Simulation summary

Crystal	Symmetry	Case	Functional	Result	lab value
RhSbTe	Pmn21	no spin	r2SCAN+rVV10	volume per atom 22.9 Å³/atom	-
HfScSi	P4/nmm, No. 129	-	r2SCAN	crystallographic density D$_x$ 7.35 g/cm^3; energy relative to competing phases 129 meV per atom; cohesive energy per atom 5.64 eV/atom; density of states at the Fermi level 0.61 per eV per atom	-
AlP$_3$O$_6$F$_6$	R$\bar{3}$c, No. 167	-	r2SCAN+rVV10	magnetic moment 0.00 μB/atom	-
YO$_2$H$_2$Cl	P2$_1$/m, No. 11	-	r2SCAN+rVV10	magnetic moment 0.00 μB/atom	-
Sb$_3$Te$_5$	R$\bar{3}$m, No. 166	-	r2SCAN+rVV10	theoretical bandgap energy 0.00 eV	-
BiGaO$_5$C	P$\bar{1}$, No. 2	-	r2SCAN+rVV10	crystallographic density D$_x$ 6.56 g/cm^3; energy relative to competing phases 21 meV per atom; cohesive energy per atom 5.11 eV/atom	-
AlCa$_2$F$_7$	Pnma, No. 62	-	r2SCAN	shear elastic modulus 21 GPa; E 58 GPa	-
VCu$_4$O$_4$	C2/c, No. 15	-	r2SCAN+U	formation enthalpy -1.14 eV/atom	-
PtSmGeBr$_7$	Cmcm, No. 63	-	r2SCAN+rVV10	volume per atom 32.3 Å³/atom	-
Zn$_2$MnHf	P6$_3$mc, No. 186	compare: mixture	PBEsol	V$_0$ (PBEsol) 14.88 Å³/atom; E$_f$ (PBEsol) -0.101 eV/atom; PBEsol max. site moment 3.27 Bohr magnetons	-
Mo$_2$Zn$_3$N$_4$	P31m, No. 157	-	r2SCAN	crystallographic density D$_x$ 6.97 g/cm^3; energy relative to competing phases 187 meV per atom; cohesive energy per atom 4.07 eV/atom	-
Sr7Bi8Ru6O42	P3	-	r2SCAN	magnetic moment 0.00 μB/atom	-
MnLiSBr	Pmn2$_1$, No. 31	-	r2SCAN+U+rVV10	shear elastic modulus 11 GPa; E 31 GPa	-
TiMg$_3$Se$_5$	C2/m, No. 12	-	r2SCAN+rVV10	magnetic moment 0.00 μB/atom	-
GaNaH$_4$	I4$_1$/a, No. 88	-	r2SCAN	volume per atom 11.7 Å³/atom	GaNaH4 (Cmcm): volume 13.32 Å³/atom (diffraction)
BaO	P6$_3$mc, No. 186	-	r2SCAN	formation enthalpy -2.68 eV/atom	BaO (NaCl type, Fm-3m): formation enthalpy -553.5 kJ/mol (298 K)
TiRhYO$_5$	P4/nmm, No. 129	-	r2SCAN	crystallographic density D$_x$ 5.44 g/cm^3; energy relative to competing phases 308 meV per atom; cohesive energy per atom 6.04 eV/atom; density of states at the Fermi level 0.26 per eV per atom	-
Al$_2$SeF$_4$	Cmmm, No. 65	-	r2SCAN+rVV10	crystallographic density D$_x$ 3.72 g/cm^3; energy relative to competing phases 233 meV per atom; cohesive energy per atom 4.94 eV/atom	-
Na2FeAlMo2O10	P-1	-	r2SCAN+U	volume per atom 11.2 Å³/atom	-
ZrScAg$_3$Te$_5$	P2$_1$/m, No. 11	-	r2SCAN+rVV10	formation enthalpy -0.66 eV/atom	-
CrGa$_3$Te$_6$	P$\bar{3}$1m, No. 162	-	r2SCAN+rVV10	volume per atom 30.0 Å³/atom	-
LuCoC	P21/c	(210) surface, no spin	r2SCAN	specific surface energy 1.55 J/m^2	-
ordered BeTe$_{0.6}$Se$_{0.4}$	I$\bar{4}$m2, No. 119	-	r2SCAN	formation enthalpy -0.62 eV/atom	-
BiAcOTeS	P4/nmm, No. 129	-	vdW-DF3-opt2	magnetic moment 0.00 μB/atom	-